1. Y10PN (P2/m, No. 10), (001) biaxial strain, ε = +3%: optB88-vdW cell volume per atom 29.5 Å³/atom
2. chalcopyrite ZnGeAs2, (001) biaxial strain, ε = +1.2%: r2SCAN meta-GGA cell volume per atom 22.8 Å³/atom; vs measured: unstrained ZnGeAs2 (I-42d): volume 22.40 Å³/atom (diffraction)
3. BaSrH2N2 (Amm2): HSE06 hybrid DFT calculated band gap 2.01 eV
4. PVO4 (I41/amd, No. 141): DFT (PBEsol) magnetic moment per atom 0.33 μ_B/atom
5. GeBi2Se4 (R-3m, No. 166), pressure: 0.5 GPa: RS-DDH calculated band gap 0.59 eV
6. ordered PbS0.2Se0.8 (I4/mmm, No. 139): MACE-MPA-0 (machine-learned potential) lowest q = 0 optical phonon frequency ν_opt (minus sign if imaginary) -51.28 cm^-1
7. TaTi3Sb2P2 (P3m1), on the lattice of ZrTi3Sb2P2: DFT (PBEsol) (remark: without LO-TO splitting) top zone-centre optical mode 413 cm^-1
8. CuAgGa2Br8 (C2, No. 5): DFT (PBEsol) (remark: doubtful) directionally averaged hole effective mass (harmonic mean) 3.144 mₑ
9. MgNi2AuN (P4/mmm, No. 123): SG4 cell volume per atom 11.8 Å³/atom
10. Mg4Zn2S4TeSe (Cm, No. 8): DFT (PBEsol) incompressibility 57 GPa
11. ScBrI2 (C2/m, No. 12), pressure: 6 GPa: DFT-LDA lowest q = 0 optical phonon frequency ν_opt (minus sign if imaginary) 40.57 cm^-1
12. KTe (Pbam, No. 55): DFT (PBEsol) (remark: doubtful) direction-averaged optical dielectric constant 8.204, mean long-wavelength refractive index 2.864
13. MgAlIn2 (I-4m2, No. 119), (001) biaxial strain, ε = +3%: HSE06 hybrid DFT (remark: without LO-TO splitting) top zone-centre optical mode 186 cm^-1
14. AlB2N3 (I-4m2, No. 119), pressure: 4.5 GPa: r2SCAN meta-GGA cell volume per atom 7.2 Å³/atom
15. CaLaPdZn2 (Imm2, No. 44), (100) biaxial strain, ε = +2.4%: r2SCAN meta-GGA lowest q = 0 optical phonon frequency ν_opt (minus sign if imaginary) 71.91 cm^-1
16. VIrRh2 (P4/mmm, No. 123): HSE06 hybrid DFT average DOS within approximately ±0.4 eV of the Fermi level 0.388 states/eV per atom, highest zone-center phonon frequency of the computed cell 289.0 cm^-1, mixing energy relative to VIr3 and VRh3 in the Pm-3m structure -5.656 meV per atom